Computed values

| compound | symmetry | case | theory | volume [Å³ per atom] | expt. |
|---|---|---|---|---|---|
| NaLiSc2S4 | P3m1 | - | DFT (PBEsol) | 18.7 | - |
| zinc blende MgSe | - | -3% biaxial strain in the (001) plane | hybrid DFT (HSE06) | 25.7 | - |
| rhombohedral ordered In0.6Al0.4N | No. 166 | - | DFT (r2SCAN) | 10.9 | - |
| rhombohedral intermetallic Pt3AuSn8 | No. 148 | - | CHGNet 0.3.0 (machine-learned potential) | 24.0 | - |
| monoclinic barium titanium gallium oxide BaTi2GaO6 | No. 8 | - | SevenNet-l3i5 (machine-learned potential) | 11.9 | - |
| tetragonal ordered W0.5Mo0.5O3 | No. 123 | - | DFT (PBEsol) | 13.7 | - |
| orthorhombic intermetallic NbWAl6 | No. 65 | - | PET-OMAD-S (machine-learned potential) | 15.2 | - |
| Mn3NP | Cmcm | spins alternating (100) planes | DFT (r2SCAN) | 12.1 | - |
| trigonal SrAg2SeTe | No. 156 | -1.5% biaxial strain in the (10-10) plane | hybrid DFT (HSE06) | 26.8 | - |
| Ni5Pt3 | I-4m2 | - | MACE-MPA-0 (machine-learned potential) | 12.9 | - |
| 2H-SrNiO3 | - | +1.5% uniaxial strain along [1-100] | hybrid DFT (HSE06) | 12.0 | - |
| TiAu4 | I4/m | -1% biaxial strain in the (001) plane | hybrid DFT (HSE06) | 16.8 | - |
| tetragonal Cu2Sb2O2SSe | No. 99 | - | r2SCAN+D3(BJ) | 15.4 | - |
| CeLaCd3Pb3 | P-4m2 | -1.2% biaxial strain in the (100) plane | SevenNet-0 (machine-learned potential) | 27.9 | - |
| tetragonal intermetallic Mn2PtIn3 | No. 123 | - | DFT (r2SCAN) | 18.2 | - |
| cubic GeC2N4 | No. 224 | - | hybrid DFT (HSE06) | 22.9 | - |
| zinc-blende HgSe | F-43m | - | MACE-MPA-0+D3(BJ) (machine-learned potential) | 29.7 | volume = 28.07 Å³/atom (diffraction) |
| orthorhombic intermetallic Ir4CuAl3 | No. 47 | - | vdW-DF-cx | 13.4 | - |
| hexagonal intermetallic Mg2CoAl | No. 194 | - | SevenNet-l3i5 (machine-learned potential) | 16.8 | - |
| monoclinic palladium antimonide Pd3Sb4 | No. 12 | at 7.5 GPa | optB88-vdW | 21.0 | - |
| orthorhombic intermetallic Zr2Co2Li | No. 71 | - | DFT (r2SCAN) | 15.6 | - |
| monoclinic lead tin mercury sulfide Pb2Sn2HgS5 | No. 8 | Cm order with 50% unlike pairs | DFT (PBEsol) | 24.6 | - |
| orthorhombic vanadium selenide V2Se5 | No. 59 | - | r2SCAN+D3(BJ) | 28.3 | - |
| orthorhombic calcium lanthanum selenide Ca3LaSe4 | No. 65 | - | DFT (PBEsol) | 25.8 | - |
| bixbyite In2O3 | - | -1.5% biaxial strain in the (111) plane | DFT (r2SCAN) | 13.0 | unstrained In2O3 (Ia-3): volume = 12.94 Å³/atom (diffraction) |
| cubic Ge3P4 | No. 215 | - | PBEsol+D3 | 19.5 | - |
| trigonal neodymium aluminum silicide NdAlSi2 | No. 164 | +0.8% biaxial strain in the (0001) plane | GAM | 20.3 | - |
| orthorhombic intermetallic Cu5NiAl6 | No. 65 | - | DFT (PBEsol) | 12.7 | - |
| monoclinic BaHfSb2O8 | No. 12 | - | DFT (PBEsol) | 16.8 | - |
| rhombohedral Hf8SiC3 | No. 166 | - | r2SCAN+rVV10 | 17.7 | - |
| monoclinic BaCdGeS4 | No. 11 | - | DFT (PBEsol) | 24.3 | - |
| VCoGe2 | P4/nmm | - | DFT (r2SCAN) | 13.4 | - |